First-principles data

formula	space group	theory	result	expt.
Ca4Rh6TlP6	Im-3m	r²SCAN	magnetic moment per atom 0.00 μ_B/atom	-
RbFeSe2	P4_2/mmc, No. 131	r2SCAN+rVV10	crystallographic density Dx 4.65 g/cm^3; cohesive energy per atom 3.64 eV per atom	-
K2GaNbO5	P6_3/mmc, No. 194	r²SCAN	calculated direct gap Eg^dir 3.04 eV	-
Tl5Se4	P-3m1, No. 164	r²SCAN	formation energy -0.37 eV per atom	-
Y5Ga3	C2/m, No. 12	r²SCAN	calculated Eg 0.00 eV	-
AgZnVO4	I-4, No. 82	HSE	calculated Eg 3.77 eV	-
LiN	Immm, No. 71	r²SCAN	cell volume per atom 8.9 A^3/atom	-
GaTeCl	Pnnm	HSE06 with spin-orbit coupling	ΔEg (smallest vertical gap minus band gap, HSE06 with SOC) 0.05 eV; Eg(HSE06) − Eg(HSE06+SOC) 0.18 eV	-
In3Bi2	P-3m1	rev-vdW-DF2	magnetic moment per atom 0.00 μ_B/atom	-
SnSbTe	P-3m1, No. 164	r²SCAN	formation energy -0.17 eV per atom	-
LaCoBeP2	I-4m2, No. 119	r²SCAN	electrical resistivity due to phonon scattering at 300 K in the direction of highest conductivity, calculated with r²SCAN 40.51 μΩ-cm; ratio of the largest to the smallest principal resistivity calculated with r2SCAN 1.43; phonon-limited resistivity at 77 K from the Ziman formula (r2SCAN) 6.85 μΩ-cm; temperature coefficient of resistivity (TCR) due to electron-phonon scattering at 300 K 0.37 % per K; r2SCAN Drude scattering time τ at 300 K 7.1 fs; unscreened plasma frequency ωp from the r²SCAN functional 3.90 eV	-
ScPtP	Pnma	r2SCAN+rVV10	crystallographic density Dx 9.60 g/cm^3; energy relative to the most stable decomposition products -11 meV atom⁻¹; cohesive energy per atom 5.99 eV per atom; Fermi-level density of states 0.05 per eV per atom	-
Li2HgZn	Fm-3m	r2SCAN+rVV10	crystallographic density Dx 7.45 g/cm^3; energy relative to the most stable decomposition products 52 meV atom⁻¹; cohesive energy per atom 1.66 eV per atom; Fermi-level density of states 0.28 per eV per atom	-
Re3AlSi3B2	Amm2, No. 38	r²SCAN	cell volume per atom 11.6 A^3/atom	-
C15 ZrZn2	-	GGA-PBEsol	magnetic moment per atom 0.27 μ_B/atom	saturation moment per atom = 0.04 μB (magnetization measurement)
BaHg2As2	I4/mmm, No. 139	r²SCAN	highest zone-centre vibrational wavenumber excluding the longitudinal-optical (LO) shift 106 cm-1; lowest optical phonon frequency 45 cm-1; ν(Ba) for oscillation in unison with its own images 59 cm-1	-
Li4Ca3Si4	Immm, No. 71	PBEsol with the coupling to phonons	linear specific heat coefficient 33.97 mJ/(mol K²)	-
CaNbO3(OH)	P21	HSE	calculated direct gap Eg^dir 4.60 eV	-
BaRuRhB2	I-4m2	GGA-PBEsol	room-temperature resistivity 53.2 μΩ-cm	-
arsenopyrite-type FeAsTe	-	r²SCAN	crystallographic density Dx 7.98 g/cm^3; energy relative to the most stable decomposition products -4 meV atom⁻¹; cohesive energy per atom 3.38 eV per atom	density = 7.98 g/cm³ (arsenopyrite type, 298 K, X-ray density)
SrPd2As2	I4/mmm, No. 139	r2SCAN+rVV10	formation energy -0.85 eV per atom	-
K2TiO2F2	P21/m	r2SCAN+rVV10	magnetic moment per atom 0.00 μ_B/atom	-
BaCaZr2O6	R3, No. 146	DFT-LDA	magnetic moment per atom 0.00 μ_B/atom	-
Y2PBr2	P-3m1, No. 164	phonons alone in r2SCAN, at 300 K	mean free path of conduction electrons at 300 K with the r2SCAN meta-GGA 9.6 nm	-
ThIrC	P4_2/mmc, No. 131	r²SCAN	cell volume per atom 18.3 A^3/atom	-
K2Hf3Se3S3	Cm, No. 8	r2SCAN+rVV10	crystallographic density Dx 5.75 g/cm^3; energy relative to the most stable decomposition products 6 meV atom⁻¹; cohesive energy per atom 5.24 eV per atom; Fermi-level density of states 0.33 per eV per atom	-
Ge2TeSe	Cm	HSE	calculated Eg 0.90 eV	-
Re3As7	Im-3m, No. 229	PBEsol, quasi-harmonic to first order	orientationally averaged linear TEC α at T = 300 K (GGA-PBEsol) 6.5 ppm/°C; DFT-PBEsol average linear TEC in the range 300–1000 K 6.9 ppm/°C; thermodynamic Gruneisen parameter γth from PBEsol at T = 300 K 1.45; PBEsol temperature derivative of pressure at constant volume at 300 K 3.40 MPa/K	-
Hf2TiSb	I-4, No. 82	r²SCAN	formation energy -0.43 eV per atom	-
anti-CdCl2-type Cs2O	R-3m, No. 166	r2SCAN+rVV10	position of the strongest Raman peak above 50 cm⁻¹ 55 cm-1; Raman efficiency of the most intense line above 50 cm⁻¹ 3543.2 10⁻⁹ per cm and steradian; differential Raman cross-section per unit volume summed over all non-LO lines above 50 cm⁻¹ 3955.0 10⁻⁹ per cm and steradian; area fraction of the most intense Raman band among all bands above 50 cm⁻¹ (excluding longitudinal modes) 90 %; highest zone-centre vibrational wavenumber excluding the longitudinal-optical (LO) shift 285 cm-1	-
KPt2Po3	R-3m, No. 166	r2SCAN+rVV10	formation energy -0.44 eV per atom	-
ScOF	Pmmn, No. 59	r2SCAN+rVV10	cell volume per atom 11.5 A^3/atom	ScOF (P21/c): volume = 11.46 Å³/atom (diffraction)